Within r2SCAN, As2 Ba4 O1 [I4mm, #107] is found to have a Hill shear modulus of 19.82 GPa, a modulus of elasticity (Hill average) of 51.10 GPa, an elastic stiffness constant C11 of 73.36 GPa, an elastic stiffness constant C12 of 23.84 GPa and an elastic stiffness constant C13 of 25.92 GPa. Ag1 Mn1 P1 Sr1 [P4/nmm, #129] was studied in PET-OMat-S (machine-learned potential), where its Hill shear modulus equals 22.68 GPa, its modulus of elasticity (Hill average) equals 59.86 GPa, its elastic stiffness constant C11 equals 105.2 GPa, its elastic stiffness constant C12 equals 54.09 GPa, its elastic stiffness constant C13 equals 30.66 GPa and its elastic stiffness constant C33 equals 72.84 GPa. Cd4ZnS5 [R3m] was studied in PET-MAD-S 1.6 (machine-learned potential), where its Hill shear modulus equals 16.86 GPa, its modulus of elasticity (Hill average) equals 46.34 GPa, its elastic stiffness constant C11 equals 86.93 GPa, its elastic stiffness constant C12 equals 47.86 GPa, its elastic stiffness constant C13 equals 44.96 GPa and its elastic stiffness constant C33 equals 104.5 GPa. ordered Cd0.25Zn0.75S0.75Se0.25 [Cm, #8] (fixed MgZn3S3Se cell) was studied in PBEsol, where its Hill shear modulus equals 25.63 GPa, its modulus of elasticity (Hill average) equals 69.23 GPa, its Poisson's ratio νH in the Hill approximation equals 0.350, its aggregate compressional wave velocity VP equals 4.804 km/s and its S-wave velocity of the polycrystalline material equals 2.306 km/s. ordered Sn0.5Ge0.5O2 [Cmmm, #65] was studied in r2SCAN, where its Hill shear modulus equals 118.9 GPa, its modulus of elasticity (Hill average) equals 304.2 GPa, its Poisson's ratio νH in the Hill approximation equals 0.280, its aggregate compressional wave velocity VP equals 7.677 km/s and its S-wave velocity of the polycrystalline material equals 4.246 km/s. Ag2 Hg1 Se2 Sn1 Te2 [C2, #5] was studied in PBEsol, where its Hill shear modulus equals 13.10 GPa, its modulus of elasticity (Hill average) equals 35.89 GPa, its Poisson's ratio νH in the Hill approximation equals 0.370, its aggregate compressional wave velocity VP equals 3.108 km/s, its S-wave velocity of the polycrystalline material equals 1.413 km/s and its Debye temperature from elastic constants equals 152.6 K. Within PET-MAD-S 1.6 (machine-learned potential), ordered AlAs0.8Sb0.2 [I-4, #82] is found to have a Hill shear modulus of 37.43 GPa, a modulus of elasticity (Hill average) of 93.73 GPa, an elastic stiffness constant C11 of 104.8 GPa, an elastic stiffness constant C12 of 37.77 GPa, an elastic stiffness constant C13 of 46.34 GPa and an elastic stiffness constant C33 of 96.64 GPa. Al6 Cr1 Hf1 [P4/mmm, #123] was studied in PET-OMat-S (machine-learned potential), where its Hill shear modulus equals 81.33 GPa, its modulus of elasticity (Hill average) equals 193.2 GPa, its elastic stiffness constant C11 equals 185.5 GPa, its elastic stiffness constant C12 equals 62.81 GPa, its elastic stiffness constant C13 equals 54.79 GPa and its elastic stiffness constant C33 equals 213.8 GPa. Within MACE-MPA-0+D3(BJ) (machine-learned potential), In3Se2S [P3m1] is found to have a Hill shear modulus of 15.73 GPa, a modulus of elasticity (Hill average) of 39.77 GPa, an elastic stiffness constant C11 of 70.28 GPa, an elastic stiffness constant C12 of 25.98 GPa, an elastic stiffness constant C13 of 8.77 GPa and an elastic stiffness constant C33 of 40.88 GPa. Cl6 Ir1 Li1 Rb1 [P-31c, #163] was studied in PET-OMat-S (machine-learned potential), where its Hill shear modulus equals 6.20 GPa, its modulus of elasticity (Hill average) equals 16.18 GPa, its highest Γ-point phonon frequency of the simulation cell equals 337.3 cm^-1, its total-energy difference E − E(ordered P312) equals -0.119 meV per atom, its Poisson's ratio νH in the Hill approximation equals 0.304 and its aggregate compressional wave velocity VP equals 2.659 km/s. Within PET-OMat-S (machine-learned potential), Fe1 Ni4 Pd4 Pt1 V2 [P1, #1] is found to have a Hill shear modulus of 83.00 GPa, a modulus of elasticity (Hill average) of 215.1 GPa, a Poisson's ratio νH in the Hill approximation of 0.296, an aggregate compressional wave velocity VP of 5.207 km/s, a S-wave velocity of the polycrystalline material of 2.804 km/s and a Debye temperature from elastic constants of 393.5 K. Within PET-OMat-S (machine-learned potential), ordered In0.4Ga0.6As0.2Sb0.8 [R3m, #160] is found to have a Hill shear modulus of 23.39 GPa, a modulus of elasticity (Hill average) of 59.10 GPa, an elastic stiffness constant C11 of 76.60 GPa, an elastic stiffness constant C12 of 26.71 GPa, an elastic stiffness constant C13 of 20.54 GPa and an elastic stiffness constant C33 of 86.05 GPa. Ga2 Ge1 Mg1 N4 [Pmm2, #25] was studied in PET-OMAD-S (machine-learned potential), where its Hill shear modulus equals 86.82 GPa, its modulus of elasticity (Hill average) equals 220.3 GPa, its Poisson's ratio νH in the Hill approximation equals 0.269, its aggregate compressional wave velocity VP equals 7.260 km/s, its S-wave velocity of the polycrystalline material equals 4.084 km/s and its Debye temperature from elastic constants equals 596.6 K. Within SevenNet-0 (machine-learned potential), Ge1 Ni1 Ta1 [Imm2, #44] is found to have a Hill shear modulus of 29.13 GPa, a modulus of elasticity (Hill average) of 82.70 GPa, an E − E(Pnma) of 81.19 meV per atom, a Poisson's ratio νH in the Hill approximation of 0.419, an aggregate compressional wave velocity VP of 4.195 km/s and a S-wave velocity of the polycrystalline material of 1.562 km/s. Co1 Fe1 Ga1 [P63/mmc, #194] was studied in MACE-MPA-0 (machine-learned potential), where its Hill shear modulus equals 53.85 GPa, its modulus of elasticity (Hill average) equals 146.3 GPa, its elastic stiffness constant C11 equals 309.7 GPa, its elastic stiffness constant C12 equals 158.6 GPa, its elastic stiffness constant C13 equals 79.71 GPa and its elastic stiffness constant C33 equals 302.8 GPa. Co1 Fe10 Pt1 [P-1, #2] was studied in PET-OMat-S (machine-learned potential), where its Hill shear modulus equals 77.22 GPa, its modulus of elasticity (Hill average) equals 199.1 GPa, its Poisson's ratio νH in the Hill approximation equals 0.289, its aggregate compressional wave velocity VP equals 5.286 km/s, its S-wave velocity of the polycrystalline material equals 2.880 km/s and its Debye temperature from elastic constants equals 416.9 K. CoPd2Cu4 [R3m] was studied in MACE-MPA-0 (machine-learned potential), where its Hill shear modulus equals 57.66 GPa, its modulus of elasticity (Hill average) equals 153.1 GPa, its elastic stiffness constant C11 equals 247.6 GPa, its elastic stiffness constant C12 equals 110.5 GPa, its elastic stiffness constant C13 equals 88.58 GPa and its elastic stiffness constant C33 equals 263.2 GPa. In3 La3 Te8 Zr1 [R-3m, #166] was studied in r2SCAN, where its Hill shear modulus equals 17.51 GPa, its modulus of elasticity (Hill average) equals 42.32 GPa, its elastic stiffness constant C11 equals 50.73 GPa, its elastic stiffness constant C12 equals 12.20 GPa, its elastic stiffness constant C13 equals 14.04 GPa and its elastic stiffness constant C33 equals 37.61 GPa. Within PET-MAD-S 1.6 (machine-learned potential), Ba1 Hf1 Se3 [I4/mcm, #140] is found to have a Hill shear modulus of 31.06 GPa, a modulus of elasticity (Hill average) of 80.28 GPa, an elastic stiffness constant C11 of 97.76 GPa, an elastic stiffness constant C12 of 41.84 GPa, an elastic stiffness constant C13 of 44.08 GPa and an elastic stiffness constant C33 of 128.9 GPa. LiNaBi2S4 [P2/m] (on the lattice of LiNaBi2Se4) was studied in PET-MAD-S 1.6 (machine-learned potential), where its Hill shear modulus equals 16.89 GPa, its modulus of elasticity (Hill average) equals 41.67 GPa, its Poisson's ratio νH in the Hill approximation equals 0.234, its aggregate compressional wave velocity VP equals 3.234 km/s, its S-wave velocity of the polycrystalline material equals 1.906 km/s and its Debye temperature from elastic constants equals 213.0 K. KTaO2 [R3m] was studied in LDA, where its Hill shear modulus equals 103.6 GPa, its modulus of elasticity (Hill average) equals 258.7 GPa, its elastic stiffness constant C11 equals 375.5 GPa, its elastic stiffness constant C12 equals 109.4 GPa and its elastic stiffness constant C13 equals 58.89 GPa. Hg3CdS4 [Amm2] was studied in PET-OMAD-S (machine-learned potential), where its Hill shear modulus equals 14.98 GPa, its modulus of elasticity (Hill average) equals 41.43 GPa, its Poisson's ratio νH in the Hill approximation equals 0.383, its aggregate compressional wave velocity VP equals 3.369 km/s, its S-wave velocity of the polycrystalline material equals 1.469 km/s and its Debye temperature from elastic constants equals 168.5 K. In1 Ni2 Y1 [P63/mmc, #194] was studied in MACE-MPA-0 (machine-learned potential), where its Hill shear modulus equals 34.95 GPa, its modulus of elasticity (Hill average) equals 90.74 GPa, its elastic stiffness constant C11 equals 137.3 GPa, its elastic stiffness constant C12 equals 75.72 GPa, its elastic stiffness constant C13 equals 45.08 GPa and its elastic stiffness constant C33 equals 93.47 GPa. B2 Co1 O6 Sr2 [C2/m, #12] was studied in PET-OMat-S (machine-learned potential), where its Hill shear modulus equals 42.68 GPa, its modulus of elasticity (Hill average) equals 110.8 GPa, its Poisson's ratio νH in the Hill approximation equals 0.298, its aggregate compressional wave velocity VP equals 5.752 km/s, its S-wave velocity of the polycrystalline material equals 3.083 km/s and its Debye temperature from elastic constants equals 449.9 K. TaI3Br [C2/m] was studied in SevenNet-0+D3(BJ) (machine-learned potential), where its Hill shear modulus equals 9.26 GPa, its modulus of elasticity (Hill average) equals 23.93 GPa and its Poisson's ratio νH in the Hill approximation equals 0.292. C12H4N2Se2 [P-1, #2] was studied in rVV10, where its Hill shear modulus equals 4.11 GPa, its modulus of elasticity (Hill average) equals 11.16 GPa and its Poisson's ratio νH in the Hill approximation equals 0.356. Within MACE-MPA-0 (machine-learned potential), zircon-type YVO4 is found to have a Hill shear modulus of 47.39 GPa, a modulus of elasticity (Hill average) of 127.0 GPa, an elastic stiffness constant C11 of 220.7 GPa, an elastic stiffness constant C12 of 55.13 GPa, an elastic stiffness constant C13 of 90.53 GPa and an elastic stiffness constant C33 of 299.2 GPa. In the lab, it shows a Young's modulus of 133 GPa, a C11 of 244.5 GPa (zircon, 300 K, ultrasonic), a C12 of 48.9 GPa, a C13 of 81.2 GPa and a C33 of 313.7 GPa (zircon, 300 K, ultrasonic). Within vdW-DF2, Se1 Sn1 Sr3 [Pm-3m, #221] is found to have a Hill shear modulus of 14.74 GPa, a modulus of elasticity (Hill average) of 37.13 GPa, an elastic stiffness constant C11 of 67.17 GPa, an elastic stiffness constant C12 of 5.01 GPa, an elastic stiffness constant C44 of 8.48 GPa and a Poisson's ratio νH in the Hill approximation of 0.260. Cs3 F1 H2 [Cmcm, #63] was studied in SevenNet-0 (machine-learned potential), where its Hill shear modulus equals 8.03 GPa, its modulus of elasticity (Hill average) equals 18.85 GPa, its highest Γ-point phonon frequency of the simulation cell equals 556.0 cm^-1, its total-energy difference E − E(ordered I4/mmm) equals 7.693 meV per atom, its Poisson's ratio νH in the Hill approximation equals 0.174 and its aggregate compressional wave velocity VP equals 2.375 km/s. Within PET-OMat-S (machine-learned potential), Nb1 Si2 Ti3 [Fmm2, #42] is found to have a Hill shear modulus of 93.52 GPa, a modulus of elasticity (Hill average) of 232.8 GPa, a Poisson's ratio νH in the Hill approximation of 0.245, an aggregate compressional wave velocity VP of 7.354 km/s, a S-wave velocity of the polycrystalline material of 4.275 km/s and a Debye temperature from elastic constants of 562.4 K. As1 Bi1 Zr2 [R-3m, #166] was studied in PET-MAD-S 1.6 (machine-learned potential), where its Hill shear modulus equals 43.45 GPa, its modulus of elasticity (Hill average) equals 112.9 GPa, its elastic stiffness constant C11 equals 147.4 GPa, its elastic stiffness constant C12 equals 55.24 GPa, its elastic stiffness constant C13 equals 74.18 GPa and its elastic stiffness constant C33 equals 140.2 GPa. N1 Sn1 Zr3 [Cmcm, #63] (fixed Ti3SnN cell) was studied in MACE-MPA-0 (machine-learned potential), where its Hill shear modulus equals 68.93 GPa, its modulus of elasticity (Hill average) equals 192.2 GPa, its Poisson's ratio νH in the Hill approximation equals 0.394, its aggregate compressional wave velocity VP equals 6.639 km/s, its S-wave velocity of the polycrystalline material equals 2.772 km/s and its Debye temperature from elastic constants equals 378.1 K.